Crystal & Space group & Case & Theory & Remark & Highest Γ-point phonon frequency [cm^-1] & experimental value \\
\hline
KMg$_3$ZnPAs$_2$ & Pmm2 & - & PET-OMat-S+D3(BJ) (machine-learned potential) & without LO-TO splitting & 334 & - \\
SrAsH & P21/m & -1.6% biaxial strain in the (010) plane & DFT (PBEsol) & without LO-TO splitting & 1856 & - \\
TaVIr2O8 & Immm & -1% biaxial strain in the (001) plane & DFT (PBEsol) & without LO-TO splitting & 830 & - \\
SnGe$_7$C$_4$ & P3m1 & - & GFN1-xTB (tight binding) & without LO-TO splitting & 647 & - \\
Ti$_4$S$_5$ & I4/m & - & GFN1-xTB (tight binding) & without LO-TO splitting & 308 & - \\
Hg$_3$Be$_3$Se$_4$Te$_2$ & P3m1 & - & PET-MAD-S 1.6 (machine-learned potential) & without LO-TO splitting & 548 & - \\
Ir$_2$SbAsSe$_2$ & P2$_1$ & under uniaxial strain of -1.5% in the [001] direction & r2SCAN meta-GGA & without LO-TO splitting & 266 & - \\
SrSiF & R-3m & - & r2SCAN meta-GGA & without LO-TO splitting & 410 & - \\
Hf$_3$CO$_2$ & Immm & - & CHGNet 0.3.0 (machine-learned potential) & without LO-TO splitting & 609 & - \\
ZrGeO4 & Cmmm & - & GAM & without LO-TO splitting & 740 & ZrGeO4 (I41/a): highest zone-centre phonon = 802 cm⁻¹ (powder, Raman spectroscopy) \\
InGa$_4$AsP$_4$ & R3m & - & r2SCAN meta-GGA & without LO-TO splitting & 385 & - \\
Mg2Cu3Sb & P-3m1 & - & HSE06 hybrid DFT & without LO-TO splitting & 253 & - \\
CsScCdI$_6$ & P312 & - & PET-MAD-S 1.6 (machine-learned potential) & without LO-TO splitting & 217 & - \\
GaAl$_2$BP$_4$ & P3m1 & - & HSE06 hybrid DFT & without LO-TO splitting & 716 & - \\
AlB2-type ScB$_2$ & P6/mmm & +0.8% biaxial strain parallel to (0001) & HSE12s & without LO-TO splitting & 816 & - \\
Ca$_2$Rh$_3$P & R-3m & - & HSE06 hybrid DFT & without LO-TO splitting & 283 & - \\
SiH$_3$Br & Cmc2$_1$ & 4 GPa & rVV10 & without LO-TO splitting & 2297 & - \\
SnBi$_2$Te$_4$ & R-3m & - & r2SCAN+rVV10 & without LO-TO splitting & 143 & highest zone-centre phonon = 131 cm⁻¹ (single crystal, Raman at 514 nm) \\
Ta$_5$NbC$_4$ & P4/m & 6 GPa & DFT (PBEsol) & without LO-TO splitting & 581 & - \\
Cd4SSeTe2 & I-42m, #121 & - & Stillinger-Weber (force field) & without LO-TO splitting & 341 & - \\
CaH$_2$CdO$_2$Cl$_2$ & P3m1 & - & r2SCAN+D4 & without LO-TO splitting & 3751 & - \\
Rh2PdAuNi4Ge4 & I4mm & +1.6% biaxial strain in the (001) plane, other dimensions held & PET-OMAD-S (machine-learned potential) & without LO-TO splitting & 297 & - \\
RbCrS$_2$ & R3m & - & HSE06 hybrid DFT & without LO-TO splitting & 347 & - \\
CdO & Fm-3m & +1.6% biaxial strain parallel to (001) & rev-vdW-DF2 & without LO-TO splitting & 293 & unstrained CdO (rocksalt, Fm-3m): highest zone-centre phonon = 262 cm⁻¹ (infrared measurements) \\
Mg2SnGeO6 & R3 & - & r2SCAN meta-GGA & without LO-TO splitting & 672 & - \\
BaS & R3m & - & DFT (PBEsol) & without LO-TO splitting & 240 & BaS (Fm-3m): highest zone-centre phonon = 150 cm⁻¹ (infrared reflection TO mode) \\
MgZn$_3$Se$_4$ & Pm & - & DFT (PBEsol) & without LO-TO splitting & 300 & - \\
CaLaNi$_2$As$_2$ & P-3m1 & - & SevenNet-0 (machine-learned potential) & without LO-TO splitting & 217 & - \\
RbCsGaF$_5$ & Pmmm & - & r2SCAN+D4 & without LO-TO splitting & 515 & - \\
CuGeBi & F-43m & - & DFT-LDA & without LO-TO splitting & 130 & - \\
Cd$_2$InN & P6$_3$/mmc & - & PET-MAD-S 1.6 (machine-learned potential) & without LO-TO splitting & 367 & - \\
KMg4SbBi2 & P4/mmm & +2.4% uniaxial strain along [001] & PET-OMAD-S (machine-learned potential) & without LO-TO splitting & 256 & - \\